Crystal	Symmetry	Case	expt.	Functional	Remark	Result
Ca2MgTe3	Cmc21	(338) surface	-	r2SCAN+rVV10	-	surface formation energy 0.62 J/m^2
CrB-type HfAl	Cmcm	(011) surface	-	r2SCAN	-	work function Φ 3.90 eV
Cd1 Mg1 S4 Si1	I-4	-	-	r2SCAN+rVV10	-	calculated density 2.94 g/cc; energy of cohesion 3.92 eV per atom
intermetallic CoZn3	I4/mmm	-	-	r2SCAN+rVV10	-	formation energy -0.04 eV per atom
As24 Be1 Mg15 P8 Pb1 Si15	P1	-	-	r2SCANh	-	calculated density 3.49 g/cc
Ba3 O14	Amm2	-	-	r2SCAN+rVV10	-	formation energy -1.14 eV per atom
SrTa2O6 (strontium metatantalate)	Pbcn	-	-	r2SCAN	-	formation energy -3.25 eV per atom
K2MoO4	C2/m	(001) surface	-	r2SCAN+rVV10	-	ionization potential (IP) 6.89 eV
C16 Ca4 Ga1 Hg2 K1	P-3m1	-	-	r2SCAN+rVV10	-	Wulff-averaged surface energy 0.69 J/m^2; percentage of total facet area from the dominant form in the equilibrium morphology 68 %; equilibrium crystal shape (ECS) flatness 5.14; elongation of the Wulff shape 1; ECS sphericity 0.61; formation energy at a particle size of 5 nm -0.020 eV per atom
intermetallic CoPd2	I4/mmm	-	-	r2SCAN	-	maximum on-site magnetic moment 2.25 μB; saturation magnetization 0.77 T; abs((N_↑ − N_↓)/(N_↑ + N_↓)) at EF 61 %; energy of the lowest non-ferromagnetic order relative to the ferromagnetic state 51 meV per magnetic atom
barium palladium tin selenide BaPdSnSe4	I4/mcm	-	-	HSE06	-	calculated band gap 1.79 eV
CsNO3 (cesium nitrate)	Pnma	-	CsNO3 (P31): volume = 17.70 Å³/atom (diffraction)	r2SCAN+rVV10	-	volume 17.7 Å³ per atom
barium iridium oxide Ba2IrO4	I4/mmm	-	ordered moment = 0.34 μB (for Ir, muon spin rotation)	r2SCAN	the magnetic order is undecided	maximum on-site magnetic moment 0.41 μB; saturation magnetization 0.10 T; abs((N_↑ − N_↓)/(N_↑ + N_↓)) at EF 35 %; energy of the lowest non-ferromagnetic order relative to the ferromagnetic state 0.0 meV per magnetic atom
manganese palladium platinum sulfide MnPd14PtS16	C2	-	-	r2SCAN	-	net magnetization 0.00 μB/atom
bismuth nickel cobalt oxide Bi3Ni2CoO8	Pmc21	(100)-oriented surface	-	r2SCAN	may be polar	surface formation energy 0.74 J/m^2
rubidium zinc hydride Rb2ZnH4	Pnma	(001)-oriented surface	-	r2SCAN	-	surface formation energy 0.21 J/m^2
Ba16 O40 Os1 Ti1 W6	P1	(001)-oriented surface	-	r2SCAN	may be polar	surface formation energy 0.58 J/m^2
Cd3 Hg2 S2 Se3	C222	-	-	r2SCAN+rVV10	-	ionisation energy of a hydrogen-like donor 3.6 meV; donor Bohr radius 133.5 Å; static dielectric constant for point-charge screening 14.8
Ga4Sb3As	Pmn21	-	-	r2SCAN+rVV10	-	formation energy -0.24 eV per atom
hafnium palladium nitride Hf2PdN	P4/nmm	(112)-oriented surface	-	r2SCAN	-	surface formation energy 1.90 J/m^2
N2 Si1 Ti3	P63/mmc	(10-12)-oriented surface	-	r2SCAN	-	work function Φ 3.50 eV
B2 H1 N1 O1	C2/m	-	-	HSE06	-	calculated smallest valence-to-conduction band separation at the same k-point 6.49 eV
Cu8 Pb1 Se12 Si3	P1	-	-	r2SCANh	-	net magnetization 0.00 μB/atom
NbCl4	I4/mmm	-	NbCl4 (C2/m): volume = 24.57 Å³/atom (diffraction)	r2SCAN+rVV10	-	volume 27.0 Å³ per atom